Simulation summary

## GaZnTiMg (Pmmm)
rVV10 results
volume: 16.5 Å³/atom

## AlIn2AsSb2 (P3m1), +2% biaxial strain parallel to (0001)
DFT-PBEsol results
volume: 31.4 Å³/atom

## ScKS2 (P-3m1)
PET-OMat-S+D3(BJ) (machine-learned potential) results
volume: 22.6 Å³/atom
lab value: ScKS2 (R-3m): volume = 22.76 Å³/atom (292 K, diffraction)

## In2AsP (P4/mmm)
DFT (LDA) results
volume: 21.0 Å³/atom

## tetragonal NbLaO4, +0.8% biaxial strain parallel to (001)
TM results
volume: 14.1 Å³/atom
lab value: unstrained NbLaO4 (C2/c): volume = 13.95 Å³/atom (diffraction)

## ZnBe3Se4 (Amm2)
vdW-DF2 results
volume: 20.0 Å³/atom

## Pb3CGe2 (I-4m2)
r2SCAN-L results
volume: 27.7 Å³/atom

## Sr2SbBr (P4/mmm)
AM05 results
volume: 35.2 Å³/atom

## BaSrBi2B2S8 (Cm)
PET-MAD-S 1.6 (machine-learned potential) results
volume: 24.7 Å³/atom

## Na2CaSiSTe3 (Cm)
DFT-HSE06 results
volume: 28.8 Å³/atom

## AlBAsSb (R3m)
DFT-PBEsol results
volume: 20.6 Å³/atom

## Mo4C3Si (Pmm2)
TPSS results
volume: 11.6 Å³/atom

## Al2GaPN2 (P3m1)
DFT-r2SCAN results
volume: 13.4 Å³/atom

## PbSiO4 (P2221)
DFT-HSE06 results
volume: 18.5 Å³/atom

## CdO (P63mc)
N12-SX results
volume: 16.6 Å³/atom
lab value: CdO (Fm-3m): volume = 12.94 Å³/atom (diffraction)

## In2Sb2SeSTe4 (Cm)
HSE06+D3(BJ) results
volume: 27.8 Å³/atom